First-principles data

[SOGGA] Sr2Bi2O7 (Imma, No. 74): computed width of the largest electronic gap close to EF = 0.456 eV, computed HOMO-LUMO energy gap ΔEHL = 0.456 eV
[HISS] α-PbO2-type GeO2, Cu at the Ge position, 1 in 8: computed width of the largest electronic gap close to EF = 2.991 eV, computed HOMO-LUMO energy gap ΔEHL = 1.425 eV, net spin magnetization integrated over the cell = 1 Bohr magnetons, maximum site-projected spin moment = 0.563 Bohr magnetons; vs measured: undoped GeO2 (rutile, P42/mnm): band gap 4.68 eV (10 K, optical absorption)
[HSE06] BaCu2O2 (I41/amd), Ni substituting for Cu, 1 in 12: computed width of the largest electronic gap close to EF = 2.436 eV, computed HOMO-LUMO energy gap ΔEHL = 2.436 eV, net spin magnetization integrated over the cell = 1 Bohr magnetons, maximum site-projected spin moment = 0.985 Bohr magnetons
[HSE06] In4P3Sb (Pmm2), Fe substituting for In (next to 2 P and 2 Sb), 1 in 16: computed width of the largest electronic gap close to EF = 0.370 eV, computed HOMO-LUMO energy gap ΔEHL = 0.370 eV, net spin magnetization integrated over the cell = 3 Bohr magnetons, maximum site-projected spin moment = 3.257 Bohr magnetons